| Formula | Symmetry | Case | expt. | Theory | Remark | ΔE_f [eV atom⁻¹] |
|---|---|---|---|---|---|---|
| In2Sr3O4Te2 | R-3m, No. 166 | - | - | r2SCAN+D3(BJ) | doubtful: it includes the strain energy of another functional's geometry | -1.79 |
| Ru3Co2Si5 | R-3m | - | - | DFT (r2SCAN) | - | -0.43 |
| Cs2TaCl4I2 | I4/mmm | - | - | PET-MAD-S 1.6 (machine-learned potential) | - | -1.72 |
| Al3BP3Sb | Amm2, No. 38 | - | - | hybrid DFT (HSE06) | doubtful: it includes the strain energy of another functional's geometry | -0.39 |
| NiPbC2O6 | R-3m, No. 166 | - | - | hybrid DFT (HSE06) | doubtful: it includes the strain energy of another functional's geometry | -1.42 |
| Ta2TiC | Cmmm, No. 65 | - | - | hybrid DFT (HSE06) | doubtful: it includes the strain energy of another functional's geometry | -0.44 |
| Ni2Ge3Si | Aem2, No. 39 | - | - | DFT (PBEsol) | - | -0.27 |
| Ga2RuNiZr8 | P422, No. 89 | - | - | DFT (PBEsol) | - | -0.41 |
| Pd3Co5 | R3m, No. 160 | spins ferromagnetic | - | DFT (r2SCAN) | - | 0.06 |
| RhRb3ClF5 | Cm, No. 8 | - | - | DFT (PBEsol) | - | -2.19 |
| W2ReS3Se3 | Cm | - | - | SOGGA | doubtful: it includes the strain energy of another functional's geometry | -0.57 |
| BaWO4 | Cmcm | - | BaWO4 (I41/a): formation enthalpy = -407.7 kcal/mol (298 K) | hybrid DFT (HSE06) | doubtful: it includes the strain energy of another functional's geometry | -2.57 |
| chrysene (C18H12) | - | - | formation enthalpy = 145 kJ/mol, or 0.0502 eV/atom (298.15 K, combustion calorimetry) | PET-MAD-S 1.6+D3(BJ) (machine-learned potential) | - | -0.02 |
| SbTeO | I4/mmm, No. 139 | - | - | DFT (PBEsol) | - | -0.59 |
| Al5NAs2P2 | R3m, No. 160 | - | - | N12 | - | -0.34 |
| CoGa3 | P42/mnm | - | formation enthalpy = -117.6 kJ/mol (powder, 298 K, direct synthesis calorimetry) | PET-OMat-S (machine-learned potential) | - | -0.26 |
| Bi4Ga4CdSe | R3m, No. 160 | - | - | DFT (r2SCAN) | - | -0.16 |
| VZrHfS6 | R3, No. 146 | - | - | SCAN+rVV10 | doubtful: it includes the strain energy of another functional's geometry | -1.51 |
| ZnNi3Sr2Ge4 | P-4m2, No. 115 | - | - | DFT (r2SCAN) | - | -0.46 |
| Al3Ni4La2Si | P-4m2, No. 115 | - | - | rVV10 | doubtful: it includes the strain energy of another functional's geometry | -0.56 |
| NiRh6Co | I4/mmm, No. 139 | - | - | hybrid DFT (HSE06) | doubtful: it includes the strain energy of another functional's geometry | -0.04 |
| AlWV | P3m1, No. 156 | - | - | DFT (LDA) | - | -0.14 |
| ZnV7 | I4/mmm, No. 139 | - | - | PET-OMat-S (machine-learned potential) | - | 0.03 |
| Sr6SSe3Te2 | C2/m | - | - | SevenNet-l3i5 (machine-learned potential) | - | -1.95 |
| SrSc2S4 | I422 | - | - | DFT (r2SCAN) | - | -2.03 |
| Sn3Ni4MgCa2 | P-4m2, No. 115 | - | - | WC | doubtful: it includes the strain energy of another functional's geometry | -0.40 |
| BiTaNa2Se6 | R-3, No. 148 | - | - | DFT (LDA) | doubtful: it includes the strain energy of another functional's geometry | -0.48 |
| AuCuBr6 | P-3 | - | - | DFT (r2SCAN) | - | -0.25 |
| Al2AuPd | Fm-3m, No. 225 | - | - | PET-MAD-S 1.6 (machine-learned potential) | - | -0.56 |
| TlSbF6 | R-3m | started as R-3m | - | MS1 | - | -2.22 |
| Nb2Ru7Co3 | Pm | - | - | SevenNet-0 (machine-learned potential) | - | 0.02 |
| Cu3Pt2 | I4/mmm, No. 139 | - | - | hybrid DFT (HSE06) | - | -0.18 |